Calculated properties

Within MACE-MPA-0 (machine-learned potential), monoclinic Ni₂Co₂GeSi₃ (Pm, monoclinic) is found to have a volume of 12.2 Å³/atom.
cotunnite-type SrH2 (Pnma) was studied in r2SCAN, where its shear modulus (Hill average) equals 26.67 GPa, its Young's modulus (Hill average) equals 65.35 GPa, its Poisson's ratio (Hill average) equals 0.225, its longitudinal speed of sound in a polycrystal equals 4.745 km/s and its transverse speed of sound in a polycrystal equals 2.825 km/s.
hcp Ag (P6₃/mmc, hexagonal) was studied in LDA, where its volume equals 16.1 Å³/atom. Experimentally, it has a volume of 17.81 Å³/atom (diffraction).
tetragonal Ti₂CaSrO₆ (I4̄2m, tetragonal) ([110] axis strained uniaxially by -1%) was studied in r2SCAN, where its lattice constant a equals 5.420 Å, its lattice constant c equals 7.867 Å, its density equals 4.591 g/cm³, its mean distance to the nearest neighbour equals 2.057 Å, its shortest distance from Ca to its first shell of neighbours equals 2.445 Å and its longest distance from Ca to its first shell of neighbours equals 2.710 Å.
orthorhombic InNiCoZr₂ (Cmmm, orthorhombic) (under biaxial strain of -1.5% in the (001) plane) was studied in PBEsol, where its lattice constant a equals 9.918 Å, its lattice constant b equals 10.01 Å, its lattice constant c equals 3.297 Å, its density equals 8.420 g/cm³, its mean distance to the nearest neighbour equals 2.600 Å and its shortest distance from Zr to its first shell of neighbours equals 2.576 Å.
Ir2CoNiAl4 (P4/mmm) was studied in r2SCAN, where its theoretical band gap equals 0.00 eV.
Within r2SCAN, an isolated sheet of Sn₂ZrHfTe₈ is found to have a mean distance to the nearest neighbour of 2.901 Å, a height between the outermost atoms of 3.625 Å, a lattice constant a of 4.039 Å, a lattice constant b of 14.32 Å and a mean distance from the Te site to its 3 nearest neighbours of 2.934 Å.
Pb2HfTiO6 (P4mm) was studied in PBEsol, where its hole mass (harmonic mean over directions) equals 0.512 m_e and its energy relative to the Amm2 structure equals -9.49 meV/atom.
Within PBE, orthorhombic FeVZr (Amm2, orthorhombic) is found to have a net moment of 0.00 μB/atom.
tetragonal Ir₅VMg₂C₂ (P4/mbm, tetragonal) was studied in PBE, where its largest spin moment on one atom equals 0.110 μB.
L12 FeNi₃ was studied in MACE-MPA-0 (machine-learned potential), where its shear modulus (Hill average) equals 103.2 GPa, its Young's modulus (Hill average) equals 266.4 GPa, its elastic constant C11 equals 307.7 GPa, its elastic constant C12 equals 164.3 GPa, its elastic constant C44 equals 131.7 GPa and its Poisson's ratio (Hill average) equals 0.291. Experimentally, it has a C11 of 246 GPa (298 K), a C12 of 153.8 GPa (rectangular parallelepiped resonance) and a C44 of 124 GPa (298 K).
Within PBEsol, tetragonal TaHf₂ScO₈ (I4̄, tetragonal) (remark: without LO-TO splitting) is found to have a top optical phonon of 792 cm-1.
Within r2SCAN, trigonal Cu₃Ni₄Co₃ (P3m1, trigonal) is found to have a density of states within about 0.2 eV of the Fermi level of 0.738 states/eV per atom and a largest spin moment on one atom of 2.021 μB.
Within PBE+U, orthorhombic CrCoF₅ (Cmcm, orthorhombic) is found to have a largest spin moment on one atom of 2.920 μB.
Within PBE, orthorhombic ZnCdGeO₄ (Pmma, orthorhombic) (remark: doubtful) is found to have a hole mass (harmonic mean over directions) of 2.994 m_e.
Within HSE06@PBE, orthorhombic HfSnO₄ (Cmmm, orthorhombic) is found to have a theoretical band gap of 3.92 eV.
rhombohedral Cu₃Co₂ (R3̄m, rhombohedral) was studied in LDA, where its density of states within about 0.2 eV of the Fermi level equals 0.961 states/eV per atom, its spin polarisation near the Fermi level equals -58.21 % and its largest spin moment on one atom equals 1.420 μB.
An isolated sheet of MoWS₄ (-2% uniaxial strain along the shortest lattice vector) was studied in HSE06@PBE, where its theoretical band gap equals 2.43 eV.
orthorhombic Ti₂SrBaO₆ (Amm2, orthorhombic) (under biaxial strain of +2.4% in the (001) plane) was studied in SevenNet-l3i5+D3(BJ) (machine-learned potential), where its lowest optical phonon at the zone centre (negative if imaginary) equals -200.3 cm⁻¹.
Within PBEsol, an isolated sheet of Ga₅InTe₆ (biaxially strained in plane by -1.2%) is found to have a hole mass (harmonic mean over directions) of 0.353 m_e, an energy relative to the unstrained cell of 2.127 meV/atom and a mean in-plane stress, positive in tension of -0.668 N/m.
rhombohedral AgCo (R3̄m, rhombohedral) (ferromagnetic (0001) sheets with alternating magnetization) was studied in PBEsol, where its volume equals 13.7 Å³/atom.
Within LDA, orthorhombic Sn₃CaBa₂O₉ (Cmmm, orthorhombic) is found to have a mean electron mass of 0.16 m_e.
Within PET-MAD-S 1.6 (machine-learned potential), orthorhombic Y₂Se₂HI (Pmm2, orthorhombic) is found to have a volume of 24.9 Å³/atom.
Within PBE+D3(BJ), monoclinic CuKH₂O₂ (Pm, monoclinic) is found to have a theoretical band gap of 0.59 eV.
cubic In₂GdLu (Fm3̄m, cubic) was studied in PBE, where its net moment equals 1.80 μB/atom.
hexagonal Ni₅Gd (P6/mmm, hexagonal) ([112̄0] axis strained uniaxially by +3%) was studied in PBEsol, where its mean transverse strain equals -0.866 %.
Within r2SCAN, hcp Ni is found to have a density of states within about 0.2 eV of the Fermi level of 1.503 states/eV per atom, a spin polarisation near the Fermi level of -80.55 % and a largest spin moment on one atom of 0.696 μB. In the lab, Ni (Fm-3m) shows an ordered moment of 0.62 μB (for Ni, neutron scattering).
tetragonal TaScBa₂O₆ (P4/mmm, tetragonal) was studied in rSCAN, where its volume equals 14.0 Å³/atom.
Within PET-MAD-S 1.6 (machine-learned potential), rhombohedral SbAlNP (R3m, rhombohedral) is found to have a shear modulus (Hill average) of 23.72 GPa, a Young's modulus (Hill average) of 64.66 GPa, an elastic constant C11 of 131.3 GPa, an elastic constant C12 of 102.8 GPa, an elastic constant C13 of 40.91 GPa and an elastic constant C33 of 104.7 GPa.
Within PET-MAD-S 1.6 (machine-learned potential), NbTaGa6 (C2/m) is found to have a lowest optical phonon at the zone centre (negative if imaginary) of 93.60 cm⁻¹.
rhombohedral GaAl₃In₄Se₁₂ (R3, rhombohedral) was studied in PBE, where its theoretical band gap equals 0.00 eV.
Within PET-MAD-S 1.6 (machine-learned potential), cubic NiSi₂ (Fm3̄m, cubic) is found to have a lowest optical phonon at the zone centre (negative if imaginary) of 324.5 cm⁻¹.